DFT results

TiW (space group Cmmm), (010) surface, 9.0 Å film; PET-OMat-S (machine-learned potential); surface energy γ 2.2 J m⁻²
ZrNbCN (space group R3m), B_{C}, B doping level: 14.3%; DFT-PBEsol; cell length a 3.192 Å; unit-cell parameter c 15.72 Å; average distance from the dopant site to its 6 nearest neighbors 2.270 Å; atomic volume change ΔΩ/Ω_0 0.688 %
In₃GaAl₂Sb₆ (space group P4̄m2), Sn_{In} (site 1 of 2), on 1 of 6 sublattice sites; PET-MAD-S 1.6 (machine-learned potential); ΔE_sub 0.6 eV
B1 PbS(110) surface, thickness t = 6.3 Å; DFT-PBE; workfunction 4.0 eV [measured: PbS (Fm-3m): work function 4.8 eV]
Ti₂CN (space group R3̄m); DFT-PBEsol; formation energy per atom -1.5 eV per atom
ZnSiN₂ (space group R3m); DFT-PBE; cell length a 3.086 Å; unit-cell parameter c 15.69 Å; mass density 4.678 g/cm³; ⟨d_NN⟩ 1.790 Å; minimum distance between any two atoms 1.658 Å
cubic antiperovskite Ba₃NBi, C_{N}, C doping level: 25%; DFT-PBE (remark: doubtful); maximum local spin moment 0.633 μB
ZrCuSiAs (space group P4/nmm), Ta_{Zr}, on 1 of 8 sublattice sites; PET-MAD-S 1.6 (machine-learned potential); ΔE_sub 1.6 eV
ordered PbSn₀.₅Si₀.₅Cl₆ (space group C2); r²SCAN+D3(BJ) (remark: doubtful); electron band mass 1.61 m₀
GaSc3B2N6 (space group Cm); DFT-PBE; electron band mass 1.55 m₀
L12 PdAu₃ (space group Pm3̄m), neutral Au_{Pd}, supercell of 32 atoms; DFT-PBE; average outward movement of the atoms coordinating the defect site 0.021 Å; maximum displacement of a host atom from its unrelaxed position 0.021 Å
Zn₃O₂S(100) surface (space group Imm2), thickness t = 3.5 Å; PBE+D3(BJ); E_vac − E_VBM 6.2 eV
willemite-II Si3N4 (space group I-43d), Ce substituting for Si, 1 in 24; SevenNet-l3i5 (machine-learned potential); ΔE_sub 1.7 eV
VO₂(R), (100)-oriented surface, thickness t = 6.9 Å; DFT-r2SCAN (remark: doubtful); electronic density of states near the Fermi level (within about 0.2 eV) 0.836 states/eV per atom
WS₂ (space group P6₃/mmc), nanosheet, 4 layers thick; r²SCAN+rVV10; EA 4.1 eV [measured: WS2 (R3m): electron affinity 3.62 eV (film, 1 layer, inverse photoemission with UPS)]
GeSi₅(010) surface (space group Imm2), hydrogen-terminated film, 17.4 Å thick; DFT-PBEsol; EA 3.8 eV
Zn₃SiGe₂Cl₁₈, nanosheet; HSE06@PBE; computed band gap E_g 3.8 eV
ordered Hf₀.₆Zr₀.₄N (space group C2/m), C_{N} (next to 6 Hf), on 1 of 15 sublattice sites; revPBE; electronic density of states near the Fermi level (within about 0.4 eV) 0.293 states/eV per atom
TiPt₂Te₂Se₄, nanosheet; DFT-HSE06 (remark: doubtful); EA 4.2 eV
m-ZrO₂; WC; computed band gap E_g 3.6 eV [measured: band gap 5.5 eV]
tarbuttite (HZn₂PO₅); DFT (LDA); atomic volume 10 Å³ per atom [measured: volume 10.82 Å³/atom (diffraction)]
ordered WSe₀.₂₅S₁.₇₅, neutral V_{S} (site 2 of 3) in a sheet, supercell of 36 atoms; HSE06@PBE (remark: doubtful); EA 4.0 eV
CuSnO₂ (space group P4mm), nanosheet, 2 layers thick; DFT (LDA) (remark: doubtful); electronic density of states near the Fermi level (within about 0.2 eV) 0.424 states/eV per atom
Li₄NH(001) surface (space group I4₁/a), thickness t = 4.9 Å; PBE0@PBE; E_vac − E_VBM 3.7 eV